CsCuSe (#194) / HSE12 / calculated E$_g$ (direct): 1.721 eV / median optical excitation energy: 6.288 eV
Cu2AlGaTe4 (Pc) / hybrid DFT (HSE06) / calculated E$_g$ (direct): 1.522 eV; vs observed: Cu2AlGaTe4 (alloy, I-42d): band gap 1.65 eV (film, optical absorption)
BInN$_2$ (#156), constrained to the GaBN$_2$ lattice / hybrid DFT (HSE06) / calculated E$_g$ (direct): 2.890 eV
MgHg2Zn3Te6 (P3m1), -1.2% biaxial strain in the (10-10) plane / hybrid DFT (HSE06) / calculated E$_g$ (direct): 1.148 eV / harmonic average of the effective mass of holes over crystal directions: 0.253 m_e / elastic strain energy: 2.307 meV atom⁻¹ / average in-plane stress (σ$_{xx}$ + σ$_{yy}$)/2 (tensile > 0): -0.921 GPa
S$_5$Sb$_8$SeTe$_6$ (#6) / HSE06+D3(BJ) / calculated E$_g$ (direct): 0.415 eV
CuGeInS$_3$ (#40) / hybrid DFT (HSE06) / calculated E$_g$ (direct): 1.613 eV
beta-SnS (Cmcm), +3% biaxial strain in the (001) plane, other dimensions held / HSE12s / calculated E$_g$ (direct): 1.298 eV; vs observed: unstrained SnS (orthorhombic layered, Pnma): smallest direct gap 1.33 eV (single crystal, 300 K, spectroscopic ellipsometry)
AlCuHg$_2$Se$_4$ (#8), -1% uniaxial deformation along [001] / M06-HF / calculated E$_g$ (direct): 5.691 eV
wolframite indium tantalate, biaxial ε$_∥$ = +1%, (001) plane / CAM-B3LYP / calculated E$_g$ (direct): 8.635 eV
Cu$_4$S$_4$Zr (#121) / DFT (LDA) / calculated E$_g$ (direct): 1.496 eV
silver gallium selenide (#115) / hybrid DFT (HSE06) / calculated E$_g$ (direct): 0.942 eV; vs observed: AgGaSe2 (chalcopyrite, I-42d): band gap 1.82 eV
AgC$_5$N$_6$H$_3$ (#14), +2.4% uniaxial deformation along [001] / hybrid DFT (HSE06) / calculated E$_g$ (direct): 3.216 eV
AgAlInLiS$_4$ (#82), sheared by +1.5% between the [001] and [100] axes / GW (G0W0 from HSE06) / calculated E$_g$ (direct): 3.641 eV
Cs$_2$HgSe$_2$ (#12), constrained to the Cs$_2$HgPo$_2$ lattice / MN12-SX (remark: doubtful: a control may not isolate what it is meant to, or may not be quite as described) / calculated E$_g$ (direct): 2.107 eV; vs observed: Cs2HgSe2 (Pbam): optical gap 3.0 eV (at an unstated temperature, by diffuse reflectance, on a powder)
C$_{12}$H$_8$N$_2$Se$_4$ (#2) / DD-RSH-CAM / calculated E$_g$ (direct): 1.880 eV
C$_{16}$H$_{12}$O$_2$S$_9$ (#2) / DD-PBE0 / calculated E$_g$ (direct): 2.703 eV
kesterite-type Cu$_2$GeTe$_4$Zn, uniaxial [001] strain of +1.5%, laterally clamped / DFT (r2SCAN) (remark: doubtful: the gap is so narrow that the bands may be crossed or inverted) / calculated E$_g$ (direct): 0.143 eV
Al6PAs2Sb3 (P1), on the lattice of Ga6PAs2Sb3 / evGW@r2SCAN / calculated E$_g$ (direct): 1.516 eV
GeHgSe$_4$Sr (#40) / hybrid DFT (HSE06) / calculated E$_g$ (direct): 2.100 eV; vs observed: band gap 2.42 eV (powder)
Bi$_4$Se$_7$Si (#164), biaxially strained by -4.5% in the (0001) plane, cell otherwise fixed / r2SCAN+rVV10 / calculated E$_g$ (direct): 0.438 eV
HgMg$_4$PbSe$_4$Te$_2$ (#8), biaxial ε$_∥$ = +1.5%, (010) plane / hybrid DFT (HSE06) / calculated E$_g$ (direct): 1.987 eV / elastic strain energy: 1.734 meV atom⁻¹ / average in-plane stress (σ$_{xx}$ + σ$_{yy}$)/2 (tensile > 0): 0.719 GPa
BiI$_6$InK$_2$ (#146) / HSE12s / calculated E$_g$ (direct): 1.778 eV
S$_6$Sn$_2$Zr (#162) / WC / calculated E$_g$ (direct): 0.677 eV
lanthanum chromate(V) (#88), collinear AFM, moments changing sign from one (001) plane to the next / hybrid DFT (HSE06) / calculated E$_g$ (direct): 2.436 eV / largest on-site spin moment: 0.989 Bohr magnetons
C$_{14}$H$_{24}$Ge$_2$ (#12), at p = 4 GPa / sX-LDA / calculated E$_g$ (direct): 4.990 eV
C$_{14}$H$_{24}$Sn$_2$ (#12), constrained to the C$_{14}$H$_{24}$Ge$_2$ lattice / HSE06+D3 / calculated E$_g$ (direct): 5.672 eV / harmonic average of the effective mass of holes over crystal directions: 2.219 m_e
silver hexafluoroantimonate (#225) / SCAN / calculated E$_g$ (direct): 1.987 eV
Hg$_3$STe$_3$Zn (#160), sheared by +5.4% between the [11$\bar{2}$0] and [0001] axes / DFT (r2SCAN) / calculated E$_g$ (direct): 0.344 eV
GaBr2 (Cm) / DD-PBE0 / calculated E$_g$ (direct): 4.501 eV
Cl$_3$CuSn (#6) / evGW0@r2SCAN / calculated E$_g$ (direct): 3.279 eV
CaLiSeF (P4/nmm) / hybrid DFT (HSE06) / calculated E$_g$ (direct): 4.039 eV
C$_4$H$_5$N$_3$O$_2$ (#1), +2% uniaxial deformation along [010] / DD-r2SCANH / calculated E$_g$ (direct): 5.129 eV